crystal, space group, case, functional, result, expt.
Ti2Sn, P63/mmc, -2.4% (10-10) biaxial strain, HSE06, volume per atom 17.3 Å3/atom, unstrained Ti2Sn (P63/mmc): volume = 17.81 Å³/atom (diffraction)
Nb5Ag2, I4/mmm, -, r²SCAN, density 9.039 g/cm3; ⟨dNN⟩ 2.811 Å; unit cell dimension a 3.362 Å; cell length c 22.11 Å; mean distance between the silver site and the 14 closest atoms 3.041 Å, -
Li3CrO3H3, R3, -, HSE06, heat of formation -1.01 eV atom⁻¹, -
Hg4Se2STe, I-42m, -, PET-OMat-S (machine-learned potential), polycrystalline shear modulus in the Voigt-Reuss-Hill approximation 13.43 GPa; VRH Young's modulus 36.25 GPa; elastic constant C11 49.93 GPa; elastic constant C12 35.93 GPa; elastic constant C13 35.29 GPa; elastic constant C33 49.30 GPa, -
ZrPdAuIn, F-43m, -1% (111) biaxial strain, r²SCAN, unit cell dimension a 6.654 Å; density 11.49 g/cm3; ⟨dNN⟩ 2.867 Å; shortest Zr–neighbor distance in the first coordination shell 2.868 Å; distance from Zr to its farthest first-shell neighbor 2.921 Å; lattice strain perpendicular to the (111) planes 0.914 %, -
ordered CdS0.25Se0.5Te0.25, Amm2, at 4 GPa, HSE06, volume per atom 27.6 Å3/atom, -
Al3SiCP2N, Cm, -, MACE-MPA-0 (machine-learned potential), bulk modulus K 111 GPa, -
V3HfCN3, P4/mmm, fixed Ti3HfCN3 cell, PBEsol, net spin moment 0.02 Bohr magnetons per atom, -